orthorhombic AsCu$_{3}$S$_{4}$ ((100) biaxial strain, ε$_{∥}$ = +1%, ε$_{⊥}$ = 0) was studied in r2SCAN (remark: doubtful: the gap is so narrow that the bands may be crossed or inverted), where its calculated smallest direct gap equals 0.096 eV. When unstrained AsCu3S4 (Pmn21) is measured, the smallest direct gap is 1.44 eV (optical and photocurrent spectra).
Within PBE0@PBE, Li4NCl [R-3m] (+1% biaxial strain in the (0001) plane) is found to have a calculated smallest direct gap of 3.748 eV.
Cd3HgSTe3 [Pm] (at 6 GPa) was studied in HSE06, where its calculated smallest direct gap equals 1.135 eV.
Within RS-DDH, WZ aluminum arsenide (uniaxially strained by -2.4% along [0001]) is found to have a calculated smallest direct gap of 2.158 eV. As measured, unstrained AlAs (F-43m) has a smallest direct gap of 3.1 eV.
Within LDA, CuPN2 [I-42d] (+1.6% uniaxial strain along [001]) is found to have a calculated smallest direct gap of 2.164 eV.
Within HSE06, HgO$_{3}$Sr$_{2}$ [R-3m] (same cell size and shape as Ba$_{2}$HgO$_{3}$) is found to have a calculated smallest direct gap of 3.363 eV.
Na2SbO3F [I4mm] was studied in PBEsol+D3, where its calculated smallest direct gap equals 1.540 eV.
Within HSE06, CdPb$_{2}$S$_{2}$Se [Cm] ((001) biaxial strain, ε$_{∥}$ = +3%, ε$_{⊥}$ = 0) is found to have a calculated smallest direct gap of 1.733 eV.
AlIn$_{4}$N$_{5}$ [Imm2] (uniaxially strained by +1.2% along [010]) was studied in HSE06, where its calculated smallest direct gap equals 1.071 eV, its energy relative to the unstrained cell equals 1.201 meV/atom and its uniaxial stress, positive in tension equals 2.232 GPa.
Within HSE12+SOC, BaCaSe$_{2}$ [P6$_{3}$/mmc] is found to have a calculated smallest direct gap of 3.589 eV.
Within HSE06, lithium nitride (Li$_{3}$N) [Pm-3m] (+2% uniaxial deformation along [001], cell otherwise fixed) is found to have a calculated smallest direct gap of 2.470 eV.
Cd$_{2}$MgS$_{3}$ [P3m1] (under biaxial strain of +1.2% in the (0001) plane) was studied in PBEsol, where its calculated smallest direct gap equals 1.488 eV.
In2CO [P-4m2] was studied in TASK, where its calculated smallest direct gap equals 0.492 eV.
Mo$_{2}$SSe$_{2}$Te [R3m] ((0001) biaxial strain, ε$_{∥}$ = +2.4%, ε$_{⊥}$ = 0) was studied in r2SCAN+D3(BJ)-ATM (remark: doubtful: the gap is so narrow that the bands may be crossed or inverted), where its calculated smallest direct gap equals 0.455 eV.
Within TPSSh, Ba$_{2}$CCl$_{2}$N$_{2}$ [C2/m] is found to have a calculated smallest direct gap of 5.223 eV.
CuIn$_{3}$P$_{2}$Te$_{2}$ [P-4m2] was studied in HSE06, where its calculated smallest direct gap equals 0.833 eV.
CdS$_{4}$Te$_{2}$Zn$_{5}$ [P3m1] was studied in TASK, where its calculated smallest direct gap equals 1.562 eV.
ClCs$_{2}$I$_{3}$Mg [Immm] was studied in DD-RSH-CAM, where its calculated smallest direct gap equals 5.577 eV.
Within WC, BiGaTe$_{2}$ [R-3m] (remark: doubtful: the gap is so narrow that the bands may be crossed or inverted) is found to have a calculated smallest direct gap of 0.152 eV.
Within HISS, tetragonal perovskite PTO (under biaxial strain of +1% in the (100) plane) is found to have a calculated smallest direct gap of 4.434 eV.
AlAs$_{3}$Ga$_{4}$P$_{2}$ [R3m] (under biaxial strain of +1.5% in the (0001) plane) was studied in LDA, where its calculated smallest direct gap equals 0.667 eV.
Within PBEsol+D3, Ag$_{2}$BeGeSeTe$_{3}$ [P1] is found to have a calculated smallest direct gap of 0.410 eV.
alpha-germanium monosulfide (uniaxially strained by -0.8% along [001]) was studied in rVV10, where its calculated smallest direct gap equals 1.350 eV. When unstrained GeS (Pnma) is measured, the smallest direct gap is 1.6 eV (single crystal, room-temperature absorption).
Within PBE0-1/3, Mg$_{3}$S$_{2}$Se [Immm] is found to have a calculated smallest direct gap of 4.524 eV.
Within PBEsol, alpha-germanium telluride (pressurized to 2 GPa) is found to have a calculated smallest direct gap of 0.344 eV.
Within LDA, C$_{3}$GeHf$_{2}$ [P3m1] is found to have a calculated smallest direct gap of 0.640 eV.
CdMgS$_{2}$ [R3m] was studied in HSE06, where its calculated smallest direct gap equals 2.967 eV.
Within HSE06, GaAl2As3 [I-4m2] (-1.2% biaxial strain in the (110) plane) is found to have a calculated smallest direct gap of 2.094 eV.
IrRbTe$_{2}$ [P-3m1] was studied in LDA, where its calculated smallest direct gap equals 0.869 eV.
F$_{6}$GaNb [Fm-3m] was studied in PBEsol, where its calculated smallest direct gap equals 3.077 eV.
Within evGW0@r2SCAN, Au$_{3}$CsRb$_{2}$Sb$_{2}$ [R-3m] (same cell size and shape as CsRb$_{2}$Au$_{3}$As$_{2}$) is found to have a calculated smallest direct gap of 1.630 eV.
Within HSE06, BiHgLiMg [F-43m] (remark: doubtful: the gap is so narrow that the bands may be crossed or inverted) is found to have a calculated smallest direct gap of 0.138 eV.